DFT results

[DFT-PBEsol] shandite-type Ni3Pb2Se2 (space group R-3m), +1.5% biaxial strain in the (10-10) plane: cell length c = 14.44 Å, calculated density = 9.613 g/cc, nearest-neighbor distance averaged over all atoms = 2.440 Å, shortest Ni–neighbor distance in the first coordination shell = 2.286 Å, longest center-to-vertex distance in the Ni coordination polyhedron = 2.290 Å, strain perpendicular to the (10-10) plane = -1.619 % [experiment: unstrained Ni3Pb2Se2 (R-3m): a = 5.617, c = 14.286 Å (diffraction)]
[DFT-PBEsol] Ag4Ga7Al (space group Amm2) (remark: doubtful): cell length c = 12.57 Å
[PBE+D3(BJ)] α-V2O5 (space group Pmmn), at 0.5 GPa (remark: doubtful): cell length c = 4.304 Å [experiment: V2O5 (Pmmn): a = 11.493, b = 3.562, c = 4.369 Å (powder X-ray diffraction, on the paper's own axes)]
[DFT-PBE] CsLaNF (space group R3m), +1.5% uniaxial strain along [11-20]: cell length c = 21.45 Å, calculated density = 5.450 g/cc, nearest-neighbor distance averaged over all atoms = 2.666 Å, shortest La–neighbor distance in the first coordination shell = 2.401 Å, longest center-to-vertex distance in the La coordination polyhedron = 2.417 Å, average lateral strain = -0.423 %
[DFT-PBEsol] ScInGaN3 (space group P3m1), -2.4% biaxial strain in the (10-10) plane: cell length c = 7.453 Å, calculated density = 7.002 g/cc, nearest-neighbor distance averaged over all atoms = 2.155 Å, shortest In–neighbor distance in the first coordination shell = 2.249 Å, longest center-to-vertex distance in the In coordination polyhedron = 2.300 Å, strain perpendicular to the (10-10) plane = 1.900 %
[DFT-PBE] Ge9Si7 (space group P3m1), +1% biaxial strain in the (10-10) plane: cell length c = 26.27 Å, calculated density = 3.924 g/cc, nearest-neighbor distance averaged over all atoms = 2.422 Å, shortest Si–neighbor distance in the first coordination shell = 2.373 Å, longest center-to-vertex distance in the Si coordination polyhedron = 2.465 Å, strain perpendicular to the (10-10) plane = -0.406 %
[DFT (r2SCAN)] Sr2TiNbO6 (space group P4/mmm), +2.4% biaxial strain in the (100) plane: cell length c = 4.085 Å, calculated density = 5.266 g/cc, nearest-neighbor distance averaged over all atoms = 2.156 Å, shortest Ti–neighbor distance in the first coordination shell = 1.989 Å, longest center-to-vertex distance in the Ti coordination polyhedron = 2.043 Å, strain perpendicular to the (100) plane = -1.676 %
[DFT-PBEsol] Fe2Mo (space group P63/mmc), +1% biaxial strain in the (10-10) plane (remark: doubtful): cell length c = 7.711 Å, calculated density = 9.681 g/cc, nearest-neighbor distance averaged over all atoms = 2.412 Å, shortest Fe–neighbor distance in the first coordination shell = 2.246 Å, longest center-to-vertex distance in the Fe coordination polyhedron = 2.380 Å, strain perpendicular to the (10-10) plane = -0.696 % [experiment: unstrained Fe2Mo (P63/mmc): a = 4.745, c = 7.734 Å (powder)]
[rev-vdW-DF2] PbSi5C5Sn (space group P3m1), +1.6% biaxial strain in the (0001) plane (remark: doubtful): cell length c = 19.40 Å
[DFT-PBE] CsK3Cl4 (space group R-3m), -2.4% uniaxial strain along [11-20]: cell length c = 46.02 Å, calculated density = 2.336 g/cc, nearest-neighbor distance averaged over all atoms = 3.230 Å, shortest Cl–neighbor distance in the first coordination shell = 3.198 Å, longest center-to-vertex distance in the Cl coordination polyhedron = 3.460 Å, average lateral strain = 0.729 %
[DFT-PBEsol] pre-perovskite PbTiO3 (space group I4/m), -1% biaxial strain in the (110) plane: cell length c = 3.735 Å, calculated density = 7.046 g/cc, nearest-neighbor distance averaged over all atoms = 1.913 Å, shortest Pb–neighbor distance in the first coordination shell = 2.242 Å, longest center-to-vertex distance in the Pb coordination polyhedron = 2.557 Å, strain perpendicular to the (110) plane = 0.715 % [experiment: unstrained PbTiO3 (macedonite, tetragonal perovskite, P4mm): density = 7.82 g/cm³; unstrained PbTiO3 (I4/m): a = 12.385, c = 3.82 Å (293 K, diffraction)]
[DFT-PBE] KO3Br (space group R3m) (remark: doubtful): cell length c = 8.788 Å [experiment: a = 6.011, c = 8.152 Å]
[DFT-PBE] Hf2CN (space group P4/mmm), +3% biaxial strain in the (100) plane: cell length c = 4.727 Å, calculated density = 12.57 g/cc, nearest-neighbor distance averaged over all atoms = 2.314 Å, shortest C–neighbor distance in the first coordination shell = 2.314 Å, longest center-to-vertex distance in the C coordination polyhedron = 2.363 Å, strain perpendicular to the (100) plane = -1.440 %
[DFT-PBE] La2SSe2 (space group P-6m2), -1.5% biaxial strain in the (10-10) plane: cell length c = 9.296 Å, calculated density = 4.491 g/cc, nearest-neighbor distance averaged over all atoms = 2.900 Å, shortest La–neighbor distance in the first coordination shell = 2.676 Å, longest center-to-vertex distance in the La coordination polyhedron = 3.163 Å, strain perpendicular to the (10-10) plane = 1.548 %
[DFT (r2SCAN)] BaPd2Ge2 (space group I4/mmm), at 8 GPa (remark: doubtful): cell length c = 10.30 Å
[DFT-PBE] Fe2CoPd (space group P4/mmm), +1.6% uniaxial strain along [100]: cell length c = 6.671 Å, calculated density = 9.010 g/cc, nearest-neighbor distance averaged over all atoms = 2.517 Å, shortest Fe–neighbor distance in the first coordination shell = 2.460 Å, longest center-to-vertex distance in the Fe coordination polyhedron = 2.982 Å, average lateral strain = -0.499 %